Simulation summary

Calculations on half-Heusler NiTiSi with SevenNet-0+D3(BJ) (machine-learned potential) yield a formation energy of -0.74 eV/atom.
Calculations on ZnSn$_{2}$O$_{3}$ [#12] with DFT-r2SCAN (remark: doubtful) yield an electron effective mass of 0.54 m_e.
With PET-OMat-S+D3(BJ) (machine-learned potential), we obtain for ordered HfS$_{1.6}$Se$_{0.4}$ [#164] an elastic constant C44 of 14.25 GPa and a Poisson's ratio (Hill average) of 0.220.
With GFN1-xTB (tight binding), we obtain for ordered GaP$_{0.25}$As$_{0.75}$ [#7] (+2% biaxial strain parallel to (010)) a volume of 24.3 Å³/atom.
With DFT-PBEsol, we obtain for Zn$_{5}$Mg$_{2}$O$_{7}$ [#160] a hole mass (harmonic mean over directions) of 0.644 m_e.
Calculations on Hf$_{2}$BiLiO$_{6}$ [#12] with MACE-MPA-0+D3(BJ) (machine-learned potential) yield a formation energy of -2.75 eV/atom.
Calculations on RuZrN$_{2}$ [#166] with PET-OMAD-S+D3(BJ) (machine-learned potential) yield a lowest optical phonon at the zone centre (negative if imaginary) of 154.8 cm⁻¹.
Calculations on Ti$_{3}$SrBa$_{2}$O$_{9}$ [#6] (+1.2% biaxial strain parallel to (001)) with WC (remark: doubtful) yield a hole mass (harmonic mean over directions) of 1.176 m_e.
With SevenNet-0 (machine-learned potential), we obtain for B4 MgO a bulk modulus of 109 GPa. Measurements on MgO (cubic, Fm-3m) find a bulk modulus of 160 GPa.
Calculations on BiAgK$_{2}$ [#63] (under uniaxial strain of +0.75% in the [100] direction) with DFT-PBEsol yield a computed band gap of 0.67 eV.
With DFT-PBEsol, we obtain for Mn3TeO6 [R-3] (-1.5% biaxial strain in the (11-20) plane) (remark: not the ground state) a volume of 11.8 Å³/atom. In experiments on unstrained Mn3TeO6 (R-3), the volume is 12.11 Å³/atom (293 K, diffraction).
Calculations on TaNbC [#160] with DFT-PBEsol yield a density of states within about 0.2 eV of the Fermi level of 0.654 states/eV per atom and a mean Fermi velocity of 3.769 10⁵ m/s.